Calculated properties

With vdW-DF2, we obtain for RbPb2Cl5 (P21/c) a formation energy per atom of -1.69 eV per atom.
Experimentally, MoBaO4 (I41/a) has a formation enthalpy of -370 kcal/mol (298 K). With B3LYP, we obtain for tetragonal MoBaO4 a formation energy per atom of -2.79 eV per atom.
Experiment gives MnBaF4 (Cmc21) a = 4.219, b = 15.098, c = 6.001 Å (245 K, diffraction, on the paper's own axes). Calculations on orthorhombic MnBaF4 (No. 36) with r²SCAN yield an a-axis length of 4.244 Å, a lattice constant b of 15.047 Å and a lattice parameter c of 5.956 Å.
Calculations on MnPSe3 (R-3) with BLYP (remark: it relaxed far from the starting structure) yield a formation energy per atom of -0.27 eV per atom.
Calculations on delafossite CrCuO2 with r2SCAN+rVV10 yield a cohesion energy of 5.19 eV per atom.
When LaTe (Fm-3m) is measured, the bulk modulus is 60.6 GPa. With AM05, we obtain for rocksalt LaTe (No. 225) a K_0 of 60 GPa.
Experimentally, BaH2 (Pnma) has a formation enthalpy of -40.9 kcal/mol (298 K). With r2SCAN+D3, we obtain for orthorhombic BaH2 a formation energy per atom of -0.67 eV per atom.
In experiments on Zn2Zr (Fd-3m), the saturation moment per atom is 0.04 μB (0 K, sample A). With HSE06+D3, we obtain for C15 Zn2Zr a total magnetic moment per atom of 0.36 μB per atom.
With HSE06, corrected for spin-orbit coupling, we obtain for tetragonal InTlTe2 a calculated E_g^dir of 0.98 eV.
With revPBE+D3, we obtain for orthorhombic CdHgSBr (No. 65) an a-axis length of 9.373 Å, a lattice constant b of 16.335 Å and a lattice parameter c of 5.519 Å.
With BLYP, we obtain for orthorhombic NiYC2 (No. 38) a formation energy per atom of -0.35 eV per atom.
Calculations on tetragonal Hf3Ge2 (No. 127) with HSE06+D3 yield a formation energy per atom of -0.89 eV per atom.